DFT results

MgCN2 (R-3m) by DFT-HSE06 -> lattice constant a 3.270 Å, lattice constant c 14.10 Å, density 2.454 g/cm³, mean distance to the nearest neighbour 1.466 Å, shortest distance from Mg to its first shell of neighbours 2.200 Å, longest distance from Mg to its first shell of neighbours 2.200 Å; vs expt.: a = 3.273, c = 14.128 Å (powder X-ray diffraction)
Sn2GeSi7 (R3m) by DFT-r2SCAN -> lattice constant a 4.022 Å, lattice constant c 49.48 Å, density 3.642 g/cm³, mean distance to the nearest neighbour 2.413 Å
TiMo₅Ge₂ (P-4m2) by DFT-r2SCAN -> lattice constant a 4.958 Å, lattice constant c 4.889 Å, density 9.299 g/cm³, mean distance to the nearest neighbour 2.528 Å
Co2PdSn4 (R-3m), +0.75% biaxial strain in the (0001) plane by DFT-r2SCAN -> lattice constant a 4.112 Å, lattice constant c 27.18 Å, density 8.751 g/cm³, mean distance to the nearest neighbour 2.614 Å, shortest distance from Pd to its first shell of neighbours 2.670 Å, longest distance from Pd to its first shell of neighbours 2.773 Å
Ga₅P₄Sb (R3m) by DFT-r2SCAN -> lattice constant a 3.948 Å, lattice constant c 48.52 Å, density 4.519 g/cm³, mean distance to the nearest neighbour 2.381 Å
Fe6ZnGe (P4/mmm) by DFT-r2SCAN -> lattice constant a 3.641 Å, lattice constant c 7.252 Å, density 8.172 g/cm³, mean distance to the nearest neighbour 2.567 Å, shortest distance from Ge to its first shell of neighbours 2.574 Å, longest distance from Ge to its first shell of neighbours 2.574 Å
spinel germanium nitride, uniaxially strained by -1.5% along [111] by DFT-r2SCAN -> lattice constant a 8.186 Å, density 6.635 g/cm³, mean distance to the nearest neighbour 1.911 Å, shortest distance from Ge to its first shell of neighbours 1.871 Å, longest distance from Ge to its first shell of neighbours 1.985 Å, mean transverse strain 0.208 %; vs expt.: unstrained Ge3N4 (Fd-3m): a = 8.213 Å (powder, X-ray diffraction); unstrained Ge3N4 (γ, spinel, Fd-3m): density = 6.57 g/cm³
barium trisulfide (Aea2) by DFT-r2SCAN -> lattice constant a 7.044 Å, lattice constant b 8.632 Å, lattice constant c 7.529 Å, density 3.388 g/cm³, mean distance to the nearest neighbour 2.343 Å, shortest distance from Ba to its first shell of neighbours 3.137 Å; vs expt.: BaS3 (P-421m): density = 3.94 g/cm³ (single crystal, X-ray density, X-ray diffraction)
pyrite-type RuS2 (Pa-3), at 9 GPa by DFT-r2SCAN -> lattice constant a 5.548 Å, density 6.427 g/cm³, mean distance to the nearest neighbour 2.208 Å, shortest distance from Ru to its first shell of neighbours 2.325 Å, longest distance from Ru to its first shell of neighbours 2.325 Å, change in volume -4.329 %; vs expt.: RuS2 (C2 type, Pa-3) at ambient pressure: density = 6.14 g/cm³; RuS2 (laurite, Pa-3) at ambient pressure: a = 5.57 Å (artificial crystals, X-ray diffraction)
Ta₂NbW₃ (Cmmm) by DFT-r2SCAN -> lattice constant a 3.224 Å, lattice constant b 4.603 Å, lattice constant c 13.57 Å, density 16.60 g/cm³, mean distance to the nearest neighbour 2.775 Å
CaB2S4 (Cccm) by DFT-r2SCAN -> lattice constant a 5.179 Å, lattice constant b 9.852 Å, lattice constant c 9.879 Å, density 2.503 g/cm³, mean distance to the nearest neighbour 2.074 Å
wolframite-type scandium niobate (P2/c), uniaxially strained by +1% along [001] by DFT-r2SCAN -> lattice constant a 4.799 Å, lattice constant b 5.681 Å, lattice constant c 5.144 Å, density 4.782 g/cm³, mean distance to the nearest neighbour 1.945 Å, shortest distance from O to its first shell of neighbours 1.882 Å
AuAg₅ (P4/mmm) by DFT-r2SCAN -> lattice constant a 2.912 Å, lattice constant c 12.24 Å, density 11.78 g/cm³, mean distance to the nearest neighbour 2.897 Å
In₂BiSbS₂ (Cm), uniaxially strained by -1% along [010] by r2SCAN+D3(BJ) -> lattice constant a 12.28 Å, lattice constant b 3.997 Å, lattice constant c 7.898 Å, density 5.811 g/cm³, mean distance to the nearest neighbour 2.640 Å, shortest distance from In to its first shell of neighbours 2.553 Å
ScZrRuIr (F-43m) by DFT-r2SCAN -> lattice constant a 6.476 Å, density 10.50 g/cm³, mean distance to the nearest neighbour 2.804 Å
TlSbF6 (R-3) by DFT-r2SCAN (remark: doubtful: two programs disagree under PBEsol) -> lattice constant a 7.612 Å; vs expt.: a = 7.67 Å (powder X-ray diffraction)
Ag₂Au₂SnPbO₄ (C2), ε_biax = -0.5% in the (001) plane by DFT-r2SCAN -> lattice constant a 8.346 Å, lattice constant b 9.058 Å, lattice constant c 6.043 Å, density 9.610 g/cm³, mean distance to the nearest neighbour 2.095 Å, shortest distance from O to its first shell of neighbours 2.041 Å
Cu₂CdGeSeSTe₂ (Cm) by DFT-r2SCAN -> lattice constant a 8.341 Å, lattice constant b 8.396 Å, lattice constant c 7.023 Å, density 5.662 g/cm³, mean distance to the nearest neighbour 2.419 Å, β of the conventional cell 126.0 °
PtAg₅ (P-62m) by DFT-r2SCAN -> lattice constant a 4.974 Å, lattice constant c 4.726 Å, density 12.04 g/cm³, mean distance to the nearest neighbour 2.845 Å
Mg₂SnZnO₄ (Pmm2) by DFT-r2SCAN -> lattice constant a 4.153 Å, lattice constant b 6.862 Å, lattice constant c 3.337 Å, density 5.181 g/cm³, mean distance to the nearest neighbour 2.074 Å
Hf₂Ru (P4/mmm) by DFT-PBEsol -> lattice constant a 3.212 Å, lattice constant c 10.52 Å, density 14.02 g/cm³, mean distance to the nearest neighbour 2.826 Å, mean distance from Hf to its 8 nearest neighbours 2.922 Å
GaAlP₂ (Pmm2) by DFT-r2SCAN -> lattice constant a 3.863 Å, lattice constant b 11.59 Å, lattice constant c 5.461 Å, density 3.234 g/cm³, mean distance to the nearest neighbour 2.363 Å
In₅As₄Sb (R3m), under 1.5 GPa pressure by DFT-r2SCAN -> lattice constant a 4.346 Å, lattice constant c 53.27 Å, density 5.691 g/cm³, mean distance to the nearest neighbour 2.638 Å, shortest distance from As to its first shell of neighbours 2.613 Å, longest distance from As to its first shell of neighbours 2.646 Å
Ga₅AlAs₄Sb₂ (P3m1) by DFT-r2SCAN -> lattice constant a 4.107 Å, lattice constant c 20.35 Å, density 5.131 g/cm³, mean distance to the nearest neighbour 2.490 Å
RbIr2As2 (I4/mmm) by DFT-r2SCAN -> lattice constant a 4.026 Å, lattice constant c 14.03 Å, density 9.049 g/cm³, mean distance to the nearest neighbour 2.665 Å, mean distance from Ir to its 4 nearest neighbours 2.443 Å
Bi₂S₂Se (R-3m) by r2SCAN+D3(BJ) -> lattice constant a 4.063 Å, lattice constant c 28.41 Å, density 6.879 g/cm³, mean distance to the nearest neighbour 2.799 Å, shortest distance from S to its first shell of neighbours 2.732 Å, longest distance from S to its first shell of neighbours 2.732 Å
K₂PdO₂ (Immm) by DFT-r2SCAN -> lattice constant a 3.133 Å, lattice constant b 6.045 Å, lattice constant c 8.499 Å, density 4.470 g/cm³, mean distance to the nearest neighbour 2.332 Å, mean distance from K to its 17 nearest neighbours 3.174 Å; vs expt.: a = 8.523, b = 6.089, c = 3.119 Å (X-ray diffraction, on the paper's own axes), density = 4.44 g/cm³ (X-ray density, X-ray diffraction)
Mn₃Co (Pm-3m) by DFT-r2SCAN (remark: doubtful) -> lattice constant a 3.449 Å, density 9.052 g/cm³, mean distance to the nearest neighbour 2.439 Å
GaCl₂I (P-1) by HSE06+D3 -> lattice constant a 6.783 Å, lattice constant b 7.014 Å, lattice constant c 7.528 Å, density 3.210 g/cm³, mean distance to the nearest neighbour 2.256 Å, shortest distance from Ga to its first shell of neighbours 2.129 Å
Al₂PSb (R3m), under 2 GPa pressure by DFT-r2SCAN -> lattice constant a 4.074 Å, lattice constant c 20.10 Å, density 3.564 g/cm³, mean distance to the nearest neighbour 2.431 Å, shortest distance from Sb to its first shell of neighbours 2.572 Å, longest distance from Sb to its first shell of neighbours 2.637 Å
Cu₂CrS₄ (I-42m), under 2 GPa pressure by r2SCAN+rVV10 -> lattice constant a 5.175 Å, lattice constant c 9.560 Å, density 3.986 g/cm³, mean distance to the nearest neighbour 2.154 Å, shortest distance from S to its first shell of neighbours 2.121 Å, longest distance from S to its first shell of neighbours 2.237 Å
Hf₂ZnN (R-3m) by DFT-r2SCAN -> lattice constant a 3.214 Å, lattice constant c 20.62 Å, density 11.78 g/cm³, mean distance to the nearest neighbour 2.396 Å, shortest distance from N to its first shell of neighbours 2.239 Å, longest distance from N to its first shell of neighbours 2.239 Å